First-principles data

Formula  Symmetry  System  Method  Remark  Result  expt.
TaTi₃V₆W₂  R3̄m  R3̄m site ordering, fraction of unlike pairs = 12%  HSE06  doubtful: it includes the strain energy of another functional's geometry  energy relative to the R3m order 0.444 meV/atom  -
Ca₄NiO₆  R3̄c  -  PBEsol  -  calculated band gap 1.22 eV  -
CsCl-type UAs  -  -  MACE-MPA-0 (machine-learned potential)  -  volume 21.3 Å³/atom  UAs (Fm-3m): volume = 23.96 Å³/atom (diffraction)
TiMoGe₂Si₂  F222  -  LDA  -  energy of formation -0.44 eV/atom  -
C20H14N2S6  P21/c  at 4.5 GPa  LDA  -  calculated smallest direct gap 0.428 eV  -
CaCoF₆  R3̄m  -  r²SCAN  -  energy of formation -2.68 eV/atom  -
FeMoO₄Cl  P4/nmm  -  HSE06  -  calculated band gap 3.46 eV  -
ZrW₂S₈  P3̄m1  -  vdW-DF2  doubtful  hole mass (harmonic mean over directions) 0.951 m_e  -
VSi  P2₁3  -  PBEsol+SOC  -  density of states within about 0.2 eV of the Fermi level 0.501 states/eV per atom  -
Ag3NO3Se  R3c  -  M06-SX  -  calculated band gap 2.17 eV  -
Ag₁₃In₃  Amm2  -  MACE-MPA-0 (machine-learned potential)  without LO-TO splitting  top optical phonon 145 cm-1  -
MgY₂HfO₆  R3̄  -  r²SCAN0  -  calculated smallest direct gap 7.344 eV  -
SO₂  P4₂/mnm  -  LDA  -  density of states within about 0.2 eV of the Fermi level 0.100 states/eV per atom  -
RuRh₂In₃  I4/mmm  +2.25% (001) biaxial strain  LDA  -  density of states within about 0.4 eV of the Fermi level 0.394 states/eV per atom  -
Nb₈Ru₃Zn  P4/mmm  -  PBEsol  -  elastic constant C33 303.9 GPa; elastic constant C44 65.48 GPa; Poisson's ratio (Hill average) 0.380; longitudinal speed of sound in a polycrystal 5.513 km/s; transverse speed of sound in a polycrystal 2.429 km/s; elastic Debye temperature 322.6 K  -
Ti₅WMn₄  P4/mmm  -  PBEsol  -  volume 13.3 Å³/atom  -
Cs₂WF₅  P4/mmm  -  PET-OMat-S (machine-learned potential)  -  elastic constant C44 5.66 GPa; highest zone-centre vibration of the computed cell 569.9 cm⁻¹; Poisson's ratio (Hill average) 0.288; longitudinal speed of sound in a polycrystal 2.667 km/s; transverse speed of sound in a polycrystal 1.454 km/s; elastic Debye temperature 165.2 K  -
Cd₅ZnSSe₅  P3m1  -2% (0001) biaxial strain  SevenNet-0 (machine-learned potential)  -  energy relative to the unstrained cell 5.252 meV/atom; mean in-plane stress, positive in tension -1.474 GPa  -
Cu₂ZnPbS₄  Ama2  -  v2-sregTM  -  density of states within about 0.4 eV of the Fermi level 0.453 states/eV per atom  -
WPd8  I4/mmm  -  MACE-MPA-0 (machine-learned potential)  -  energy of formation -0.11 eV/atom  -
Tl₂SbBi  P4̄m2  -  LDA  -  density of states within about 0.2 eV of the Fermi level 0.176 states/eV per atom; mean Fermi velocity 5.892 10⁵ m/s  -
Zn₂HfSiO₆  R3  -  PBEsol  doubtful: two programs disagree under PBEsol  elastic constant C33 282.5 GPa; Poisson's ratio (Hill average) 0.293; longitudinal speed of sound in a polycrystal 7.069 km/s  -
Heusler-type Mn₃Si  -  -  LDA  -  energy of formation -0.35 eV/atom  formation enthalpy = -137 kJ/mol (298 K)
Cu₂Co₂PtAl₅  C2/m  -  r²SCAN  -  density of states within about 0.2 eV of the Fermi level 0.341 states/eV per atom  -